{"compound": "monoclinic PtMoSe₂Te₂", "space_group": "Pm", "method": "r2SCAN+rVV10", "density of states within about 0.2 eV of the Fermi energy [states/eV per atom]": 0.598}
{"compound": "monoclinic ordered Ge₀.₅Si₂.₅N₄", "space_group": "Pm", "system": "(001) plane strained biaxially by -2%", "method": "GGA-PBEsol", "lattice parameter a [angstrom]": 7.525, "lattice constant b [angstrom]": 2.880, "unit cell dimension c [angstrom]": 7.753, "calculated density [g cm⁻³]": 3.672, "avg. NN distance r_NN [angstrom]": 1.730, "distance from silicon to the closest atom in its first coordination shell [angstrom]": 1.714}
{"compound": "alpha-NiS", "space_group": "P63/mmc", "experiment": "NiS (R3m): highest zone-centre phonon 370 cm⁻¹ (Raman)", "method": "GGA-PBEsol", "remark": "without LO-TO splitting", "highest phonon wavenumber at q = 0 (without LO–TO splitting) [cm-1]": 290}
{"compound": "cubic RuCoZnSi", "space_group": "F4̄3m", "system": "at a pressure of 6 GPa", "method": "r²SCAN", "total magnetic moment per atom [μB/atom]": 0.6}
{"compound": "Ta₃S₅Te", "system": "sheet, under an in-plane biaxial strain of +2%", "method": "LDA", "remark": "doubtful", "work function Φ [eV]": 5.4}
{"compound": "trigonal Au₇In₃Sn₂Bi₃", "space_group": "P3m1", "method": "rev-vdW-DF2", "density of states within about 0.4 eV of the Fermi energy [states/eV per atom]": 0.429}
{"compound": "Rb2VCS", "space_group": "P-6m2", "method": "r²SCAN", "remark": "doubtful: it includes the strain energy of another functional's geometry", "enthalpy of formation [eV per atom]": 0.1}
{"compound": "alpha-sodium aluminate", "system": "[11̄00] axis strained uniaxially by +0.5%", "method": "revPBE", "electron band mass [mₑ]": 0.39}